Task: estimate the vdW-DF-cx result for α-tungsten monoboride.
Answer: a-axis lattice constant 3.129 Å and cell length c 16.891 Å
Experiment gives WB (I41/amd) a = 3.115, c = 16.92 Å (α-MoB type, tetragonal).

Task: estimate the BLYP result for A15 V3Ge in Pm-3n.
Answer: spin magnetic moment of V 0.00 Bohr magnetons

Task: estimate the HSE06+D3 result for rock-salt YbS in Fm-3m.
Answer: calculated E$_{gap}$ 0.73 eV
Experimentally, it has an optical gap of 0.98 eV (optical spectroscopy).

Task: estimate the PBE0 result for orthorhombic La$_3$LuSe$_6$ in Pnnm.
Answer: atomic volume 27.3 Å3/atom
In the lab, it shows a volume of 26.68 Å³/atom (193 K, diffraction).

Q: What does BEEF-vdW, with its ensemble's spread give for orthorhombic GdSi (gadolinium monosilicide) in Pnma?
A: The ΔE$_f$ is -0.77 eV/atom.

Task: estimate the DFT (r2SCAN) result for pyrite-type NiSe2 in Pa-3.
Answer: calculated E$_g$^dir 0.68 eV

Task: estimate the HSE06 with spin-orbit coupling result for monoclinic Ba$_2$ZnV$_2$O$_8$ in P2$_1$/c (at the r²SCAN equilibrium geometry).
Answer: calculated E$_{gap}$ 5.15 eV

Task: estimate the PET-MAD (a learned potential that was trained on r2SCAN), at its own relaxed structure and not DFT's result for rocksalt hafnium nitride.
Answer: ΔE$_f$ -1.88 eV/atom
When it is measured, the formation enthalpy is -373.6 kJ/mol (298.15 K).

Q: What does DFT-PBEsol give for orthorhombic BaCoF$_4$ in Cmc2$_1$ (remark: of the electrons alone, at long wavelengths)?
A: The refractive index n is 1.81 and the Δn is 0.133.

Task: estimate the DFT (r2SCAN) result for baryte (barium sulfate).
Answer: a-axis lattice constant 8.906 Å, lattice parameter b 5.453 Å and cell length c 7.176 Å
In the lab, it shows a = 8.88 Å (oP24, on the paper's own axes).

Q: What does MS2 give for cubic BaTiO3 in Pm-3m?
A: The calculated E$_g$^dir is 2.24 eV.
As measured, it has a band gap of 3.41 eV (thermal gap from high-temperature equilibrium conductivity (above 600 C), conductivity minimum vs PO2).

Q: What does hybrid DFT (HSE06) give for fluorite cadmium fluoride (remark: without LO-TO splitting)?
A: The highest phonon wavenumber at q = 0 (without LO–TO splitting) is 300 cm^-1.
When it is measured, the highest zone-centre phonon is 315 cm⁻¹ (300 K, Raman scattering).

Q: What does G0W0@HSE06 give for orthorhombic Li$_2$SiO$_3$ (lithium metasilicate) in Cmc2$_1$ (at the r²SCAN equilibrium geometry)?
A: The calculated E$_g$^dir is 9.80 eV.

Q: What does PBE+D3 give for tetragonal WSi2 in I4/mmm?
A: The elastic constant C$_{33}$ is 578 GPa, the elastic constant C$_{44}$ is 217 GPa and the elastic constant C$_{66}$ is 222 GPa.
As measured, it has a C33 of 552.3 GPa, a C44 of 211.6 GPa and a C66 of 217.5 GPa.

Q: What does G0W0@HSE06 give for Ag5IO6 in R-3c (on the r2SCAN structure)?
A: The calculated E$_{gap}$ is 1.61 eV.
Experiment gives it a band gap of 1.4 eV (optical).

Task: estimate the B3LYP result for hcp cadmium.
Answer: atomic volume 24.5 Å3/atom
As measured, Cd (P63/mmc) has a volume of 21.59 Å³/atom (diffraction).

Q: What does r2SCAN+U give for crednerite CuMnO$_2$?
A: The bulk modulus is 129 GPa.
Measurements on it find a bulk modulus of 116 GPa (monoclinic distorted delafossite, powder, synchrotron XRD in diamond anvil cell).

Q: What does RPBE give for η-TiNi3 in P63/mmc?
A: The elastic constant C$_{33}$ is 336 GPa, the elastic constant C$_{44}$ is 79.5 GPa and the elastic constant C$_{66}$ is 96.1 GPa.

Q: What does revPBE+D3 give for tetragonal HgIn$_2$Se$_4$ (mercury indium selenide) in I-4?
A: The ΔE$_f$ is -0.41 eV/atom.

Task: estimate the optB88-vdW result for red lead (Pb$_3$O$_4$).
Answer: a-axis lattice constant 8.921 Å and cell length c 6.740 Å
Measurements on it find a = 8.788, c = 6.551 Å.

Task: estimate the DFT (r2SCAN) result for rocksalt sodium chloride in Fm-3m.
Answer: clamped-ion dielectric permittivity ε(∞) 2.40
When NaCl (Fm-3m) is measured, the electronic permittivity is 2.25 (cubic).

Q: What does LAK give for orthorhombic LuSi (lutetium monosilicide) in Cmcm?
A: The atomic volume is 20.1 Å3/atom.

Q: What does BEEF-vdW give for SmScO3 in Pnma?
A: The atomic volume is 13.0 Å3/atom.
Measurements on it find a volume of 12.70 Å³/atom (diffraction).

Task: estimate the B3LYP result for orthorhombic Ba$_5$(BO$_3$)$_3$F in Pnma.
Answer: a-axis lattice constant 7.749 Å, lattice parameter b 15.182 Å and cell length c 10.374 Å
In experiments on it, a = 7.608, b = 14.83, c = 10.287 Å (orthorhombic, Sr5(BO3)3F type, Pnma setting, X-ray diffraction, on the paper's own axes).